{"compound": "PtCo", "space_group": "R-3m", "system": "on the lattice of PtRu", "method": "LDA", "magnetic moment [μB/atom]": 1.06, "lab value": "unstrained PtCo (CuAu type, P4/mmm): saturation moment per atom 1 μB (0 K, ordered state)"}
{"compound": "B5AlP5As", "space_group": "P3m1", "system": "uniaxially strained by +3% along [11-20]", "method": "r²SCAN", "calculated electronic band gap [eV]": 0.00}
{"compound": "Ag7Al", "space_group": "Fmmm", "method": "GFN1-xTB (tight binding)", "B0 [GPa]": 101}
{"compound": "W2Ti", "space_group": "Cmcm", "system": "on the lattice of W2Mo", "method": "PBEsol+DMFT", "maximum dynamically screened moment of a d shell in the paramagnetic state [μB]": 0.103, "max. instantaneous d moment [μB]": 1.595, "quasiparticle mass renormalisation": 1.049}
{"compound": "ScInN2", "space_group": "Cm", "method": "LDA", "remark": "doubtful: it includes the strain energy of another functional's geometry", "E_f [eV per atom]": -1.12}
{"compound": "C4N5O3", "space_group": "P-1", "system": "at 4.5 GPa", "method": "r²SCAN+D3(BJ)", "cell length a [Å]": 3.763, "cell length b [Å]": 7.436, "lattice constant c [Å]": 9.062, "calculated density [g/cm³]": 2.310, "mean nearest-neighbour (NN) spacing [Å]": 1.318, "average O-site bond length (2 nearest neighbors) [Å]": 1.360}
{"compound": "SrSc2ZrO6", "space_group": "P4/mmm", "method": "r²SCAN", "E_f [eV per atom]": -3.15}
{"compound": "LaAlSiO5", "space_group": "C2/c", "method": "MACE-MPA-0 (machine-learned potential)", "volume per atom [Å³/atom]": 11.7}
{"compound": "FeCo3Ni4", "space_group": "Immm", "method": "r²SCAN", "E_f [eV per atom]": -0.04}
{"compound": "TiNb2Si2C5", "space_group": "P3m1", "method": "r²SCAN", "volume per atom [Å³/atom]": 12.4}
{"compound": "RuNiPtGa", "space_group": "F-43m", "system": "using the RuNiPtAl cell parameters", "method": "WC", "magnetic moment [μB/atom]": 0.00}
{"compound": "CsPbBr3", "space_group": "I4/mcm", "method": "HSE06", "volume per atom [Å³/atom]": 41.3, "lab value": "CsPbBr3 (Pnma): volume 39.83 Å³/atom (diffraction)"}